DFT results

HSE06 predicts that CoAuIn3 (P3m1) (remark: doubtful: the average over energy may be far from the value at the Fermi level itself, and can even change the other way) has a density of states within about 0.4 eV of the Fermi energy of 0.277 states/eV per atom.

TM predicts that PtAg (R-3m) (remark: doubtful: it includes the strain energy of another functional's geometry) has a formation enthalpy of 0.0 eV per atom.

HSE06 predicts that Si replacing Nb (Si_Nb) in beta-Nb2C (1-in-18 replacement) (remark: doubtful: it includes the strain energy of another functional's geometry) has a substitutional energy of 2.9 eV.

MS-PBEl predicts that S replacing Te (S_Te) in tetragonal Hf5Te4 (I4/m) (1-in-12 replacement) (remark: doubtful: it includes the strain energy of another functional's geometry) has a substitutional energy of -0.7 eV.

PBEsol gives Na3Ag2AuC6 (C2/m) a formation enthalpy of 0.4 eV per atom.

r²SCAN+D3(BJ)-ATM gives a neutral He interstitial in Lu2Si2O7 (P21/c) (44-atom cell) a theoretical width of the largest electronic gap close to E_F of 5.605 eV and a theoretical energy gap between occupied and unoccupied states of 5.605 eV. As measured, undoped Lu2Si2O7 (C2/m) has an optical gap of 7.15 eV (10 K, exciton peak in synchrotron VUV luminescence excitation).

r2SCAN predicts that a (100)-oriented tetragonal CaIn2Ga2 surface (I4/mmm) (t_film = 4.6 Å) has a ⟨d_NN⟩ of 2.803 Å, a slab thickness between the outermost nuclei of 2.670 Å and a shortest interatomic contact of 2.591 Å.

r2SCAN predicts that monoclinic YSc2In3Se6 (C2/m) has a lattice parameter a of 6.925 Å, a unit-cell parameter b of 11.98 Å and a unit-cell parameter c of 8.008 Å.

HSE06 gives a (010)-oriented orthorhombic Lu2ZrO5 surface (Cmcm) (t_film = 10.9 Å) a theoretical smallest direct gap of 4.402 eV.

mBEEF predicts that tetragonal Ti2MoAu (P4/mmm) (remark: doubtful: it includes the strain energy of another functional's geometry) has a formation enthalpy of -0.4 eV per atom.

BEEF-vdW predicts that Al replacing Ge (Al_Ge) (site 4 of 4) in hexagonal ZrMn6GaGe5 (P-6m2) (1-in-15 replacement) has a density of states within about 0.4 eV of the Fermi energy of 0.624 states/eV per atom, a spin polarization ratio near the Fermi energy of 16.39 %, a total magnetic moment per cell of 35.07 Bohr magnetons and a maximum local spin moment of 2.159 Bohr magnetons.

HSE06 predicts that a (101)-oriented film of SrNi2Ga2 (slab thickness of about 12 Å, indexed in the ordered cell, Ga atoms nearest the surface replaced with In) has a theoretical electronic band gap of 0.0 eV.

BEEF-vdW predicts that YSi2 (P6/mmm) has a density of states within about 0.4 eV of the Fermi energy of 0.536 states/eV per atom.

optB86b-vdW predicts that B substituting for Si in Hf2ZrSiC4 (P3m1) (1 in 4) has a total magnetic moment per cell of 0.998 Bohr magnetons and a maximum local spin moment of 0.215 Bohr magnetons.

PBEsol predicts that monoclinic Mg3Cd3SSe5 (Cm) has an atomic volume of 27 Å³ per atom.

r²SCAN+SOC gives the (100) surface of CdZnS2 (Pna21) (10.2 Å film) (remark: doubtful: it includes the strain energy of another functional's geometry) a surface energy γ of 0.5 J m-2.

HSE12 predicts that Ag replacing Pd (Ag_Pd) in tetragonal PdNiGa (P4/nmm) (1-in-8 replacement) has a density of states within about 0.4 eV of the Fermi energy of 0.301 states/eV per atom.

r2SCAN gives rhombohedral MoBiF6 (R-3) a formation enthalpy of -2.5 eV per atom.

PBEsol gives a (001)-oriented rhombohedral NiGaO3 surface (R-3) (t_film = 8.8 Å) a ⟨d_NN⟩ of 1.871 Å, a slab thickness between the outermost nuclei of 6.745 Å and a shortest interatomic contact of 1.804 Å.

optB88-vdW predicts that Hf replacing Zr (Hf_Zr) in tetragonal ZrIr2Ni (P4/mmm) (25% Hf-doped) has a density of states within about 0.4 eV of the Fermi energy of 0.811 states/eV per atom.

r²SCAN+rVV10 predicts that a neutral Al-on-Ni antisite (Al_Ni) (site 1 of 2) in monoclinic Ni2CuAl3 (P21/m) (24-atom simulation cell) has a density of states within about 0.4 eV of the Fermi energy of 0.237 states/eV per atom.

vdW-DF-cx predicts that a neutral As-on-Sc antisite (As_Sc) in orthorhombic CaScAsO (Pmma) (32-atom cell, chemical potentials of the pure elements) (remark: doubtful: it includes the strain energy of another functional's geometry) has a defect formation energy of 4.9 eV.

BLYP gives LaCu2O4 (I41/a) (remark: doubtful: the run may have ended in a false, metastable or unconverged electronic or spin state) a net magnetization of 0.0 μ_B/atom.

PBEsol predicts that a (110)-oriented film of TiMoGe4 (approximately 8 Å thick, indexed in the unit cell of the ordered structure) has a lattice parameter a of 4.924 Å, a unit-cell parameter b of 8.731 Å, a ⟨d_NN⟩ of 2.555 Å and a geometric thickness (center to center of the outermost atoms) of 7.856 Å.

r2SCAN predicts that the (10-10) surface of Zr2AgZn6 (P6/mmm) (13.1 Å film) has a density of states within about 0.2 eV of the Fermi energy of 0.697 states/eV per atom.

LDA gives monoclinic AlIn3N3As (Pm) a density of states within about 0.4 eV of the Fermi energy of 0.094 states/eV per atom.

PET-OMAD-S (machine-learned potential) predicts that Ge replacing Si (Ge_Si) (6-fold site) in rhombohedral Ni3Si4 (R-3m) (1-in-16 replacement) has a substitutional energy of 0.3 eV.

AM05 gives orthorhombic Sc3As2S (Immm) a theoretical electronic band gap of 0.0 eV.

PBEsol gives rhombohedral PtNi2Si3 (R3m) a formation enthalpy of -0.5 eV per atom.

HSE06 predicts that a neutral Cs vacancy defect (Vac_Cs) in tetragonal Cs2TlCl5 (I4mm) (32-atom cell, chemical potentials of the pure elements) (remark: doubtful: it includes the strain energy of another functional's geometry) has a defect formation energy of 6.0 eV.

PBEsol predicts that a (0001)-oriented rhombohedral Mn3Ga4 surface (R-3m) (t_film = 19.5 Å) has a surface energy γ of 1.5 J m-2.

LDA gives a (100)-oriented orthorhombic Ag2GeSTe2 surface (Cmc21) (t_film = 6.5 Å) an electron affinity χ of 4.6 eV.